Calculated properties

Task: estimate the GGA-PBE result for InGaAlP3 (Imm2).
Answer: hole conductivity effective mass (directional harmonic mean) 0.228 m0, Hill-averaged shear modulus GH 41.66 GPa, VRH Young's modulus 104.8 GPa, VRH Poisson's ratio 0.258 and empirically predicted hardness HV 6.291 GPa

Q: What does GGA-PBEsol give for LiSb3O8 (No. 14)?
A: The calculated electronic band gap is 1.1 eV.

Task: estimate the GGA-PBE result for intermetallic CoRu (No. 67).
Answer: mean density of states in a window of roughly ±0.2 eV centred on EF 1.543 states/eV per atom, mean Fermi speed 3.137 10⁵ m/s, spin polarization ratio near the Fermi energy -30.46 % and highest spin moment of any atom 1.781 μB

Task: estimate the SevenNet-0 (machine-learned potential) result for ordered Zr0.75Ti0.25S2 (No. 38).
Answer: volume 20 Å³ per atom

Task: estimate the r²SCAN result for Mg4GeSiO8 (P3m1) (+0.8% uniaxial strain along [0001]).
Answer: volume 11 Å³ per atom

As measured, Ir (Fm-3m) has a volume of 14.15 Å³/atom (diffraction).
Q: What does MEAM (force field) give for hcp Ir (P63/mmc)?
A: The volume is 14 Å³ per atom.

Q: What does GGA-PBE give for intermetallic PtNiAl2 (No. 31) (-1.5% axial strain in the [010] direction)?
A: The volume is 14 Å³ per atom.

Measurements on NiSi (Pnma) at ambient pressure find a melting point of 1265 K (congruent).
Q: What does r²SCAN give for MnP-type NiSi (Pnma) (at 2 GPa)?
A: The mean density of states in a window of roughly ±0.2 eV centred on EF is 0.256 states/eV per atom and the m.p. is 1326 K.

Q: What does DFT-LDA give for ZnPbPAs (No. 156)?
A: The volume is 24 Å³ per atom.

Task: estimate the PBE+D3 result for HgSnCO (No. 160).
Answer: volume 17 Å³ per atom

Q: What does PET-OMat-S (machine-learned potential) give for nickel metavanadate (No. 2) (+2% axial strain in the [001] direction)?
A: The strain energy per atom is 1.853 meV/atom and the uniaxial tensile stress (negative in compression) is 2.503 GPa.

Task: estimate the TPSS result for Sr2TiRuO6 (strontium titanium ruthenium oxide) (No. 127).
Answer: mean density of states in a window of roughly ±0.4 eV centred on EF 0.208 states/eV per atom

Q: What does PET-OMAD-S (machine-learned potential) give for intermetallic TiW (No. 221) (+0.5% biaxial strain parallel to (001)) (remark: without LO-TO splitting)?
A: The highest-frequency Γ mode without LO–TO splitting is 263 cm-1.

Q: What does HSE03 give for HfMoV2O8 (hafnium molybdenum vanadium oxide) (No. 3)?
A: The highest spin moment of any atom is 1.452 μB.

Q: What does GGA-PBEsol give for B2 nickel monoaluminide (remark: without LO-TO splitting)?
A: The highest-frequency Γ mode without LO–TO splitting is 303 cm-1.

In the lab, unstrained Cu2FeSnSe4 (tetragonal, I-42m) shows a = 5.704 Å and a density of 5.63 g/cm³ (calculated from X-ray cell).
Task: estimate the GGA-PBEsol result for Cu2FeSnSe4 (I-42m) (-1.5% uniaxial strain along [110]).
Answer: lattice parameter a 5.632 Å, unit-cell edge length c 11.19 Å, crystal density 5.777 g/cm³, average nearest-neighbor distance ⟨dNN⟩ 2.399 Å, shortest center-to-vertex distance in the Sn coordination polyhedron 2.629 Å and maximum first-shell bond length around tin 2.639 Å